Calculated properties

Experimentally, KMgF3 (Pm-3m) has a volume of 12.67 Å³/atom (diffraction). PBE predicts that potassium trifluoromagnesate fluoroperovskite has an atomic volume of 13.3 Å³/atom.
HSE06 gives LaMoP₃ [Ama2] (pressure: 2 GPa) a computed band gap of 0.00 eV.
PET-OMat-S (machine-learned potential) gives parkerite-type Pd₃Bi₂Se₂ (under biaxial strain of +2% in the (100) plane) an energy difference ΔE with respect to the unstrained lattice of 3.895 meV per atom and an average in-plane stress (σxx + σyy)/2 (tensile > 0) of 1.339 GPa.
r2SCAN gives Mn₂PCl [R3̄m] (pressure: 6 GPa) a computed minimum direct energy gap of 2.019 eV.
PBEsol predicts that CuHfTiBi₃ [Pmm2] (cell parameters taken from CuHfTiSb₃) has a mean density of states in a window of roughly ±0.2 eV centred on EF of 0.664 states/eV per atom.
PBEsol predicts that LiCoSc₂ [Fm3̄m] has a bulk modulus of 82 GPa.
PBE predicts that PbSi5N8 [R-3m] (+0.75% biaxial strain in the (0001) plane) has an out-of-plane strain normal to (0001) of -0.281 %.
r2SCAN gives TaNbC2 [P-6m2] (+1.6% biaxial strain in the (0001) plane) an atomic volume of 13.4 Å³/atom.